Simulation summary

Calculations on Rb4Mg3H10 (Cmce) with r2SCAN yield a volume per atom of 16.7 Å³ per atom.
Calculations on Al3BC3 (P63cm) with r2SCAN yield a volume per atom of 11.4 Å³ per atom.
With r²SCAN+U, we obtain for CsMnF4 (P4/n) a volume per atom of 16.8 Å³ per atom. Experiment gives it a volume of 17.45 Å³/atom (293 K, diffraction).
With r2SCAN, we obtain for orthorhombic BiMgO3 (Pnma) a volume per atom of 11.9 Å³ per atom.
Calculations on TiGeO4 (P21/c) with r2SCAN yield a volume per atom of 9.9 Å³ per atom.
With r2SCAN, we obtain for tetragonal BaNd2ZnS5 (I4/mcm) a volume per atom of 23.6 Å³ per atom. In the lab, BaNd2ZnS5 (I4/mcm) shows a volume of 23.24 Å³/atom (diffraction).
Calculations on V2SiO4 (Fd-3m) with r²SCAN+U yield a volume per atom of 10.0 Å³ per atom.
Calculations on monoclinic Tl2SnS3 (C2/m) with r²SCAN+rVV10 yield a volume per atom of 27.1 Å³ per atom. As measured, it has a volume of 27.15 Å³/atom (diffraction).
With r2SCAN, we obtain for fcc lanthanum trihydride a volume per atom of 10.8 Å³ per atom.
With r²SCAN+U, we obtain for orthorhombic BaMn2O3 (Immm) a volume per atom of 14.2 Å³ per atom. Experimentally, BaMn2O3 (Immm) has a volume of 14.23 Å³/atom (diffraction).
Calculations on MnP-type molybdenum monoarsenide with r2SCAN yield a volume per atom of 16.3 Å³ per atom.
Calculations on Nb2V2C3 (C2/m) with r2SCAN yield a volume per atom of 11.4 Å³ per atom.
With r2SCAN, we obtain for trigonal La6MgSn2S14 (P3) a volume per atom of 24.5 Å³ per atom.
With r2SCAN, we obtain for orthorhombic LaTiAsO2 (Cmcm) a volume per atom of 15.9 Å³ per atom.
Calculations on perovskite neodymium chromite with r²SCAN+U yield a volume per atom of 11.6 Å³ per atom. Experiment gives it a volume of 11.33 Å³/atom (diffraction).
With r2SCAN, we obtain for orthorhombic Mg2GaVN4 (Pmn2_1) a volume per atom of 11.8 Å³ per atom.
With r2SCAN, we obtain for tetragonal BaPb2IF5 (P4/nmm) a volume per atom of 20.3 Å³ per atom.
With r2SCAN, we obtain for orthorhombic NaLi2AsO4 (Pmn2_1) a volume per atom of 11.4 Å³ per atom.
Calculations on NaBa3TaS6 (R-3c) with r²SCAN+rVV10 yield a volume per atom of 26.1 Å³ per atom.
Calculations on Na5Zr2F13 (C2/m) with r2SCAN yield a volume per atom of 13.2 Å³ per atom. In the lab, it shows a volume of 13.34 Å³/atom (diffraction).
With r²SCAN+rVV10, we obtain for orthorhombic PbHfS3 (Pnma) a volume per atom of 23.5 Å³ per atom. Measurements on it find a volume of 23.40 Å³/atom (diffraction).
Calculations on trigonal HfZr2C3 (P-3m1) with r2SCAN yield a volume per atom of 12.9 Å³ per atom.
Calculations on BiIrO4 (P21/c) with r2SCAN yield a volume per atom of 12.6 Å³ per atom.
Calculations on 12R-Ba4ZrRu3O12 with r2SCAN yield a volume per atom of 14.1 Å³ per atom.